Computed values

| compound | symmetry | system | method | remark | result | observed |
|---|---|---|---|---|---|---|
| MgMnCu<sub>4</sub>Zn<sub>2</sub> | P4/mmm | - | AM05 | - | electronic DOS in a window of about ±0.4 eV centered on the Fermi energy 0.370 states/eV per atom; max. atomic spin moment m<sub>s</sub> 3.428 μ_B | - |
| Sc2CoNiZn2 | C2/m | - | TPSS | - | electronic DOS in a window of about ±0.4 eV centered on the Fermi energy 0.771 states/eV per atom | - |
| FeNi7B4 | Cmm2 | - | r2SCAN | - | electronic DOS in a window of about ±0.4 eV centered on the Fermi energy 0.625 states/eV per atom; spin polarization around the Fermi energy -17.58 %; max. atomic spin moment m<sub>s</sub> 2.426 μ_B | - |
| RuO<sub>2</sub> | Pa-3 | - | PBEsol | - | electronic DOS in a window of about ±0.4 eV centered on the Fermi energy 0.541 states/eV per atom; polycrystalline shear modulus in the Voigt-Reuss-Hill approximation 162.2 GPa; modulus of elasticity (Hill average) 415.2 GPa; elastic stiffness constant C<sub>11</sub> 505.5 GPa; elastic stiffness constant C<sub>12</sub> 219.0 GPa; elastic stiffness constant C<sub>44</sub> 176.2 GPa | C44 = 144 GPa (Brillouin scattering) |
| CaV<sub>4</sub>O<sub>10</sub> | Pmm2 | magnetic ordering: ferromagnetic | vdW-DF2 | - | electronic DOS in a window of about ±0.4 eV centered on the Fermi energy 0.220 states/eV per atom; spin polarization around the Fermi energy 90.03 %; max. atomic spin moment m<sub>s</sub> 0.710 μ_B | - |
| Sr<sub>3</sub>RuS<sub>6</sub> | R-3c | - | PBEsol | doubtful: the average over energy may be far from the value at the Fermi level itself, and can even change the other way | electronic DOS in a window of about ±0.4 eV centered on the Fermi energy 0.530 states/eV per atom | - |
| Hf3ZrRu4 | C2/m | - | r2SCAN | - | electronic DOS in a window of about ±0.4 eV centered on the Fermi energy 0.253 states/eV per atom; energy difference ΔE with respect to the Pmmm ordered configuration -0.061 meV per atom | - |
| UCo2Si2 | Fmmm | +1% biaxial strain in the (001) plane | PBEsol | - | electronic DOS in a window of about ±0.4 eV centered on the Fermi energy 1.576 states/eV per atom; spin polarization around the Fermi energy 8.72 %; max. atomic spin moment m<sub>s</sub> 1.325 μ_B; total energy per atom referenced to zero strain 1.538 meV per atom; avg. in-plane stress (+ = tension) 0.395 GPa | - |
| Nb<sub>16</sub>CuPt | Cmmm | ε<sub>biax</sub> = +2.4% in the (010) plane | HSE06 | - | electronic DOS in a window of about ±0.4 eV centered on the Fermi energy 0.786 states/eV per atom; total energy per atom referenced to zero strain 12.24 meV per atom; avg. in-plane stress (+ = tension) 4.193 GPa | - |
| HfTiZr2O2 | Pm | Pm order with 62% unlike pairs | EV93 | - | electronic DOS in a window of about ±0.4 eV centered on the Fermi energy 0.358 states/eV per atom | - |
| Ru<sub>2</sub>Cu<sub>7</sub>Al<sub>3</sub> | I-4m2 | +3% biaxial strain in (001), no Poisson relaxation | r2SCAN | - | electronic DOS in a window of about ±0.4 eV centered on the Fermi energy 0.386 states/eV per atom; spin polarization around the Fermi energy -12.81 %; max. atomic spin moment m<sub>s</sub> 0.851 μ_B; total energy per atom referenced to zero strain 21.75 meV per atom; avg. in-plane stress (+ = tension) 8.436 GPa | - |
| Pd<sub>8</sub>SbP<sub>2</sub> | C2/m | ε<sub>biax</sub> = -1.5% in the (100) plane | r2SCAN+SOC | - | electronic DOS in a window of about ±0.4 eV centered on the Fermi energy 0.351 states/eV per atom | - |
| CoPtO4 | I41md | no spin | rMS-RPBEl | - | electronic DOS in a window of about ±0.4 eV centered on the Fermi energy 0.584 states/eV per atom | - |
| C<sub>8</sub>H<sub>6</sub>As<sub>2</sub>O<sub>2</sub>Te<sub>4</sub> | P-1 | external pressure of 1.5 GPa | rVV10 | - | electronic DOS in a window of about ±0.4 eV centered on the Fermi energy 0.146 states/eV per atom | - |
| LuCo<sub>3</sub>CuC | P6/mmm | uniaxially strained by +1.6% along [0001] | PBEsol | - | electronic DOS in a window of about ±0.4 eV centered on the Fermi energy 1.008 states/eV per atom; total energy per atom referenced to zero strain 2.784 meV per atom; stress along the uniaxial loading direction (positive for tension) 4.819 GPa | - |
| Mn<sub>5</sub>Si<sub>2</sub> | C2/m | - | PBEsol | - | electronic DOS in a window of about ±0.4 eV centered on the Fermi energy 0.901 states/eV per atom; spin polarization around the Fermi energy 40.40 %; max. atomic spin moment m<sub>s</sub> 1.162 μ_B | - |
| Hf2NiCu3AlGa | P3m1 | +2.25% biaxial strain in the (0001) plane | vdW-DF-C09 | - | electronic DOS in a window of about ±0.4 eV centered on the Fermi energy 0.423 states/eV per atom | - |
| ordered Ta<sub>0.5</sub>Nb<sub>0.5</sub>O<sub>2</sub> | Pmn2<sub>1</sub> | external pressure of 5 GPa | r2SCAN | - | electronic DOS in a window of about ±0.4 eV centered on the Fermi energy 0.401 states/eV per atom | - |
| VAu<sub>6</sub>Ni | P4/mmm | - | vdW-DF2 | - | electronic DOS in a window of about ±0.4 eV centered on the Fermi energy 1.251 states/eV per atom; max. atomic spin moment m<sub>s</sub> 2.578 μ_B | - |
| NbNi<sub>2</sub>Al<sub>8</sub> | Immm | ε<sub>biax</sub> = +3% in the (100) plane | PBEsol | doubtful: the average over energy may be far from the value at the Fermi level itself, and can even change the other way | electronic DOS in a window of about ±0.4 eV centered on the Fermi energy 0.321 states/eV per atom | - |
| Mo<sub>4</sub>Ru<sub>2</sub>NiAl<sub>9</sub> | P4mm | - | r2SCAN | - | electronic DOS in a window of about ±0.4 eV centered on the Fermi energy 0.447 states/eV per atom | - |
| SrCa3MgIn3 | R-3m | R-3m order with 25% unlike pairs | r2SCAN | - | electronic DOS in a window of about ±0.4 eV centered on the Fermi energy 0.492 states/eV per atom; configurational energy relative to the ordered R3m structure containing 50% unlike pairs 0.705 meV per atom | - |
| Co | P4132 | -4.5% biaxial strain in the (110) plane | HSE06 | - | electronic DOS in a window of about ±0.4 eV centered on the Fermi energy 0.325 states/eV per atom; spin polarization around the Fermi energy -42.90 %; max. atomic spin moment m<sub>s</sub> 2.041 μ_B | unstrained Co (phase not stated): ordered moment = 1.71 μB (for Co, spin moment, 3d plus 4s, neutron diffraction) |
| ordered Mg<sub>2</sub>SnS<sub>0.5</sub>Te<sub>2.5</sub> | P3m1 | - | PBEsol | - | electronic DOS in a window of about ±0.4 eV centered on the Fermi energy 0.061 states/eV per atom; polycrystalline shear modulus in the Voigt-Reuss-Hill approximation 27.50 GPa; modulus of elasticity (Hill average) 69.89 GPa; elastic stiffness constant C<sub>11</sub> 84.93 GPa; elastic stiffness constant C<sub>12</sub> 32.31 GPa; elastic stiffness constant C<sub>13</sub> 35.65 GPa | - |